First-principles data

r²SCAN predicts that TlMgSbBr6 in P312 has a mh* (harmonic average over directions) of 1.787 m_e. LDA predicts that C9H8BrNS in P-1 (at 0.5 GPa) (remark: doubtful: the cells may differ in a second way, such as a distortion that only some of them made, so their differences needn't come from the stated change) has a calculated band gap of 1.78 eV. SevenNet-0 (machine-learned potential) gives Fe6 In2 Sb1 Sn1 in P6̄m2, hexagonal a ΔHf of 0.11 eV/atom. HSE gives Ca2LaInSi in I4mm an electronic density of states near the Fermi level (within about 0.2 eV) of 0.717 states/eV per atom. r²SCAN gives Rh6 Sb1 Ta1 in P4/mmm, tetragonal an electronic density of states near the Fermi level (within about 0.2 eV) of 0.564 states/eV per atom. MACE-MPA-0 (machine-learned potential) predicts that Ge2 Ni1 Pd2 Pt1 in P4̄m2, tetragonal has a C44 of 28.14 GPa, a polycrystalline Poisson's ratio ν (Hill average) of 0.404, an isotropic aggregate VP of 4.304 km s⁻¹, a S-wave velocity of the polycrystalline material of 1.727 km s⁻¹ and a ΘD (elastic) of 236.0 K. GAM gives Al6 Cu3 Ru1 in P3m1, trigonal a volume per atom of 15.1 A^3/atom. rev-vdW-DF2 predicts that C1 N3 Nb2 Zr2 in R3̄m, rhombohedral has an electronic density of states near the Fermi level (within about 0.2 eV) of 0.361 states/eV per atom. In experiments on unstrained Am1 Cl1 O1 (P4/nmm), the volume is 18.08 Å³/atom (diffraction). GGA-PBEsol gives Am1 Cl1 O1 in P4/nmm, tetragonal (under uniaxial strain of +1.5% in the [110] direction) a volume per atom of 17.4 A^3/atom. GGA-PBEsol gives Ca1 Cl6 Sn1 in R3̄, rhombohedral a volume per atom of 25.9 A^3/atom. GFN1-xTB (tight binding) predicts that C3 Ge1 Si2 in Cm, monoclinic (-0.8% isotropic strain within the (100) plane) has a mh* (harmonic average over directions) of 0.997 m_e. PET-OMat-S (machine-learned potential) gives Cs1 Hg2 Te4 Tl1 in I222, orthorhombic a volume per atom of 45.1 A^3/atom. SCAN gives B11 TiAu (under uniaxial strain of -1.6% in the [001] direction) an electronic density of states near the Fermi level (within about 0.2 eV) of 0.520 states/eV per atom, an average band velocity magnitude at EF of 4.075 10⁵ m/s, an energy relative to the unstrained structure of 1.501 meV per atom and a σ (uniaxial, tension positive) of -2.145 GPa. HSE gives Au1 Ba1 Mg1 in P6̄2m, hexagonal a calculated band gap of 0.00 eV. PET-OMat-S (machine-learned potential) predicts that CaTiCl6 in R-3 has a ΔHf of -2.02 eV/atom. r²SCAN predicts that Ru1 Sc1 Zn5 in P4/mmm, tetragonal (+2.4% isotropic strain within the (001) plane) (remark: doubtful) has a longest Sc bond length in the first coordination shell of 3.142 angstrom.